1. PdNiSb4 in P21/c: rVV10 ΔH_f -0.19 eV/atom
2. monoclinic MgZnSi2O6(001) surface in No. 15, film thickness 9.9 Å: HSE12 electron affinity 3.20 eV
3. rock-salt BaO in Fm-3m, Hf substituting for Ba, 1 in 16: AM05 (remark: doubtful) cell spin magnetic moment 0.442 Bohr magnetons, maximum atom-resolved spin moment 0.009 Bohr magnetons
4. rhombohedral Cd7Se6Te in No. 160, neutral Se vacancy (site 1 of 6), cell size N_atoms = 42: r2SCAN meta-GGA calculated largest eigenvalue gap in the neighborhood of the Fermi level 0.411 eV, calculated gap between the highest occupied and lowest unoccupied levels 0.411 eV
5. rhombohedral LuMoN3 in No. 161: HSE06 hybrid DFT calculated energy band gap 2.29 eV
6. monoclinic WAlO4 in No. 12, Ir dopant on a W site, 1 of 6 replaced: HSE06 hybrid DFT calculated largest eigenvalue gap in the neighborhood of the Fermi level 1.614 eV, calculated gap between the highest occupied and lowest unoccupied levels 1.614 eV, cell spin magnetic moment 1 Bohr magnetons, maximum atom-resolved spin moment 0.515 Bohr magnetons
7. monoclinic Sr3Cd2P4 in No. 12: DFT (PBEsol) bulk modulus K 55 GPa
8. orthorhombic cesium copper tribromide in No. 20: HSE06 hybrid DFT (remark: doubtful: a missing or small moment may come from starting with too little spin, or none) calculated largest eigenvalue gap in the neighborhood of the Fermi level 3.423 eV, calculated gap between the highest occupied and lowest unoccupied levels 0.558 eV [measured: band gap 1.8 eV (orthorhombic, face-sharing octahedral dimers, powder, 300 K, diffuse reflectance UV-Vis)]
9. Ge11Si in C2, In substituting for Si, 1 in 4: r2SCAN meta-GGA unit cell dimension a 5.677 Å, lattice constant b 17.02 Å, c 5.673 Å, average nearest-neighbor distance at the 4-coordinate dopant site 2.574 Å, volume change per atom 1.269 %
10. rhombohedral Ba4SrTe5 in No. 166, As dopant on a Te site (site 2 of 3), 1 of 20 replaced: WC cell spin magnetic moment 0.999 Bohr magnetons, maximum atom-resolved spin moment 0.556 Bohr magnetons
11. H-phase Ti2AlC, Sc dopant on a Ti site, Sc doping level: 6.25%: DFT (PBEsol) near-Fermi-level density of states (DOS, window half-width ≈ 0.4 eV) 0.427 states/eV per atom
12. tetragonal V5Mo4 in No. 139, neutral Mo on the vanadium site (next to 4 Mo and 4 V), cell size N_atoms = 27: OFR2 near-Fermi-level density of states (DOS, window half-width ≈ 0.4 eV) 0.894 states/eV per atom
13. trigonal VMoC in No. 156, Re dopant on a Mo site, Re doping level: 11.1%: DFT (PBEsol) near-Fermi-level density of states (DOS, window half-width ≈ 0.4 eV) 0.495 states/eV per atom
14. pyrochlore Sc2Mn2O7, Bi dopant on a Mn site, 1 of 8 replaced: r²SCAN+rVV10 cell spin magnetic moment 22 Bohr magnetons, maximum atom-resolved spin moment 2.705 Bohr magnetons
15. monoclinic Mg4Pt2Ga3 in No. 12: HSE06 hybrid DFT near-Fermi-level density of states (DOS, window half-width ≈ 0.2 eV) 0.205 states/eV per atom
16. rhombohedral GdTlS2 in No. 166, P dopant on a S site, P doping level: 7.14%: DFT (PBEsol) (remark: doubtful) cell spin magnetic moment 48.52 Bohr magnetons, maximum atom-resolved spin moment 6.920 Bohr magnetons
17. Cu2In2SeS3 in C2: DFT (PBEsol) ΔH_f -0.49 eV/atom
18. tetragonal HfZr3CN3(110) surface in No. 99, film thickness 4.6 Å: HSE06 hybrid DFT calculated energy band gap 0.00 eV
19. VPO5 in P4/nmm, sheet, 2 layers: DFT-LDA cleavage energy E_cl 0.48 J m-2
20. CaPdAu in C2/m: r2SCAN meta-GGA near-Fermi-level density of states (DOS, window half-width ≈ 0.4 eV) 0.337 states/eV per atom
21. In2AlSb3 in Cmc21: DFT-LDA near-Fermi-level density of states (DOS, window half-width ≈ 0.4 eV) 0.354 states/eV per atom
22. monoclinic Sb2Se2S in No. 12: r²SCAN+D3(BJ) Voigt–Reuss–Hill shear modulus 22.95 GPa, isotropic Young's modulus in the Voigt–Reuss–Hill (VRH) scheme 56.92 GPa, Voigt-Reuss-Hill Poisson ratio ν_VRH 0.240
23. tetragonal Hf2ZrNbN4(100) surface in No. 119, film thickness 6.7 Å: r2SCAN meta-GGA near-Fermi-level density of states (DOS, window half-width ≈ 0.2 eV) 0.429 states/eV per atom
24. Cu3Sn, (0001) film, about 8 Å thick, with Sb for the outermost Sn: DFT (PBEsol) near-Fermi-level density of states (DOS, window half-width ≈ 0.2 eV) 0.377 states/eV per atom
25. orthorhombic Cr2CuC in No. 59: PBEsol+DMFT highest long-lived on-site d-electron moment in the paramagnetic (PM) phase 0.780 Bohr magnetons, highest instantaneous on-site magnetic moment of the d electrons 2.153 Bohr magnetons, quasi-particle mass in units of the bare band mass 1.569
26. CaTi2Ga4 in I4/mmm, (100) surface, 6.8 Å film: DFT-LDA vacuum work function 4.61 eV
27. tetragonal CaPd2PAs(100) surface in No. 107, film thickness 6.3 Å: r2SCAN meta-GGA surface formation energy 0.97 J m-2
28. tetragonal Sr4BiTe2Br(100) surface in No. 139, film thickness 9.9 Å: HSE06 hybrid DFT calculated direct band gap 1.681 eV
29. orthorhombic HfTl2Ga in No. 69: PET-MAD-S 1.6 (machine-learned potential) average volume per atom 21.6 Å³ per atom
30. monoclinic MgBiS2Br in No. 12: DFT (PBEsol) ΔH_f -1.01 eV/atom
31. trigonal SbS in No. 164, Si dopant on a Sb site (site 2 of 3), 1 of 24 replaced: optB88-vdW cell spin magnetic moment 1.007 Bohr magnetons, maximum atom-resolved spin moment 0.341 Bohr magnetons
32. cubic Cs2MoBr6 in No. 225, Te dopant on a Br site, 1 of 24 replaced: DFT (PBEsol) near-Fermi-level density of states (DOS, window half-width ≈ 0.4 eV) 0.365 states/eV per atom, spin polarisation near the Fermi level 96.91 %, cell spin magnetic moment 7 Bohr magnetons, maximum atom-resolved spin moment 1.569 Bohr magnetons